At the r2SCAN meta-GGA level, La2BiO2 in Cmcm shows a volume of 24 Å³ per atom.

According to r2SCAN meta-GGA, BYNO (Ba2YNbO6) in I4/m has a volume of 15 Å³ per atom. Experiment gives Ba2YNbO6 (Fm-3m) a volume of 14.99 Å³/atom (diffraction).